{"formula": "hexagonal V4InC2Sb", "sg": "P-6m2", "xc": "PET-OMAD-S (machine-learned potential)", "remark": "without LO-TO splitting", "top zone-centre optical mode [cm⁻¹]": 678}
{"formula": "Sr3PdCu", "sg": "P21/m", "xc": "N12", "remark": "doubtful: it includes the strain energy of another functional's geometry", "ΔEf [eV atom⁻¹]": -0.13}
{"formula": "silicon monosulfide", "case": "V_Si^× in a sheet, Si-rich environment, 48 atoms per supercell", "xc": "HSE06 hybrid DFT", "remark": "doubtful: it includes the strain energy of another functional's geometry", "ΔEf [eV]": 2.04}
{"formula": "Ag8Al", "sg": "I4/mmm", "xc": "r2SCAN meta-GGA", "volume per atom [Å³/atom]": 17.0}
{"formula": "tetragonal Mn2Pd3(001)", "sg": "I4/mmm", "case": "15.5 Å thick film", "xc": "r²SCAN+rVV10", "remark": "not the ground state", "WF [eV]": 4.66}
{"formula": "orthorhombic Mg5Sc6Al", "sg": "Cmmm", "case": "V_Sc^× (next to 2 Al, 6 Mg and 6 Sc), calculated in a cell of 36 atoms", "xc": "r2SCAN meta-GGA", "density of electronic states g(E) within roughly 0.4 eV on either side of the Fermi level [states/eV per atom]": 0.916}
{"formula": "tetragonal Hf4TiC5", "sg": "I4/m", "case": "Ta_Ti, on 1 of 4 sublattice sites", "xc": "r2SCAN meta-GGA", "density of electronic states g(E) within roughly 0.4 eV on either side of the Fermi level [states/eV per atom]": 0.129}
{"formula": "LiNbO3-type lithium tantalate", "case": "Ga_Ta, 25% Ga-doped", "xc": "DFT (PBEsol)", "total magnetization of the cell [Bohr magnetons]": 2, "maximum site-projected spin moment [Bohr magnetons]": 0.530}
{"formula": "trigonal germanium monosulfide", "sg": "P3m1", "case": "2D slab, 3-layer slab", "xc": "LDA (VWN)", "calculated minimum direct band gap [eV]": 0.914, "experiment": "bulk GeS (Pnma): smallest direct gap 1.6 eV (single crystal, room-temperature absorption)"}
{"formula": "LaPt2AlSi", "sg": "P4/nmm", "case": "neutral Al-on-Pt antisite (5-fold site), 40-atom cell", "xc": "HSE06 hybrid DFT", "density of electronic states g(E) within roughly 0.4 eV on either side of the Fermi level [states/eV per atom]": 0.484}
{"formula": "Ba2MgTeO6", "sg": "Fm-3m", "case": "Sc substituting for Ba, 1 in 8", "xc": "r2SCAN meta-GGA", "energy of substitution [eV]": 2.10}
{"formula": "tetragonal Ni2AuCu(110)", "sg": "P4mm", "case": "7.7 Å thick film", "xc": "HSE06 hybrid DFT", "remark": "doubtful: it includes the strain energy of another functional's geometry", "surface energy [J/m2]": 0.80}
{"formula": "trigonal Sn2TeS6", "sg": "P-31m", "xc": "PET-OMat-S+D3(BJ) (machine-learned potential)", "remark": "without LO-TO splitting", "top zone-centre optical mode [cm⁻¹]": 326}
{"formula": "Rb2NaMnF6", "sg": "I4/mmm", "case": "(100) surface, 5.9 Å film", "xc": "DFT (PBEsol)", "E_vac − E_CBM [eV]": 3.48}
{"formula": "rhombohedral Ga3AlN3P", "sg": "R3m", "xc": "r2SCAN meta-GGA", "ΔEf [eV atom⁻¹]": -0.58}
{"formula": "hexagonal ZrTaAlC", "sg": "P63mc", "xc": "r²SCAN+SOC", "density of electronic states g(E) within roughly 0.2 eV on either side of the Fermi level [states/eV per atom]": 0.311}
{"formula": "Sn4PtS8Se2", "sg": "Cm", "case": "sheet, 1 layer", "xc": "r²SCAN+D3(BJ)", "E_vac − E_VBM [eV]": 6.43}
{"formula": "MgCdSe2", "sg": "Cm", "case": "Te substituting for Se (site 5 of 6), 1 in 18", "xc": "HSE06 hybrid DFT", "calculated widest band gap in the vicinity of the Fermi level [eV]": 2.396, "calculated occupied-unoccupied gap [eV]": 2.396}
{"formula": "η2-AlCu", "case": "In_Cu (site 3 of 3), on 1 of 15 sublattice sites", "xc": "r2SCAN meta-GGA", "density of electronic states g(E) within roughly 0.4 eV on either side of the Fermi level [states/eV per atom]": 0.220}
{"formula": "Cd2HgSeTe2", "sg": "Cm", "xc": "HSE06 hybrid DFT", "unit cell dimension a [Å]": 15.06, "b [Å]": 4.552, "unit-cell edge length c [Å]": 6.412, "calculated density [g/cm^3]": 6.340, "average nearest-neighbor distance [Å]": 2.727, "angle between the a and c axes of the conventional cell [deg]": 115.2}
{"formula": "hexagonal BaAg2Al(10-10)", "sg": "P63/mmc", "case": "7.9 Å thick film", "xc": "r2SCAN meta-GGA", "remark": "doubtful", "density of electronic states g(E) within roughly 0.2 eV on either side of the Fermi level [states/eV per atom]": 0.695}
{"formula": "cubic K4Ta3NbO12", "sg": "Im-3m", "case": "Nb_Ta^×, vs. pure elements, 40 atoms/cell", "xc": "DFT (PBEsol)", "ΔEf [eV]": 0.72}
{"formula": "orthorhombic ZnHg3Te4", "sg": "Pmn21", "xc": "DFT (PBEsol)", "calculated E_gap [eV]": 0.00}
{"formula": "trigonal ZrTiSi", "sg": "P31m", "xc": "r2SCAN meta-GGA", "density of electronic states g(E) within roughly 0.4 eV on either side of the Fermi level [states/eV per atom]": 0.684}
{"formula": "Ba4NiSbO8", "sg": "P2/m", "case": "Lu substituting for Ba (site 2 of 2), 1 in 8", "xc": "vdW-DF-cx", "total magnetization of the cell [Bohr magnetons]": 3, "maximum site-projected spin moment [Bohr magnetons]": 1.168}
{"formula": "orthorhombic Hf4Zr2C3N3", "sg": "Pmm2", "case": "V_Hf^× (site 3 of 4), vs. pure elements, 24 atoms/cell", "xc": "DFT-LDA", "remark": "doubtful: it includes the strain energy of another functional's geometry", "ΔEf [eV]": 7.34}
{"formula": "rhombohedral In3GaAsSb3", "sg": "R3m", "xc": "vdW-DF3-opt2", "remark": "doubtful: it includes the strain energy of another functional's geometry", "ΔEf [eV atom⁻¹]": -0.12}
{"formula": "RhCu4Al5", "sg": "P4/m", "case": "(110) surface, 18.6 Å film", "xc": "r2SCAN meta-GGA", "surface energy [J/m2]": 1.67}
{"formula": "orthorhombic MgCuSnS4", "sg": "Imma", "case": "S_Cu^×, vs. pure elements, 28 atoms/cell", "xc": "r²SCAN-L", "remark": "doubtful: it includes the strain energy of another functional's geometry", "ΔEf [eV]": 1.69}
{"formula": "trigonal Hf2TiSe3Te3", "sg": "P3m1", "case": "V_Se^× (site 3 of 3), vs. pure elements, 36 atoms/cell", "xc": "HSE06+D3(BJ)", "remark": "doubtful: it includes the strain energy of another functional's geometry", "ΔEf [eV]": 4.62}
{"formula": "trigonal Pb2CdSTe2", "sg": "P-3m1", "xc": "optB86b-vdW", "remark": "doubtful: the gap is so narrow that the bands may be inverted", "conduction-band effective mass [mₑ]": 0.20}
{"formula": "hexagonal Nb2CuC", "sg": "P63/mmc", "xc": "OFR2", "density of electronic states g(E) within roughly 0.4 eV on either side of the Fermi level [states/eV per atom]": 0.664}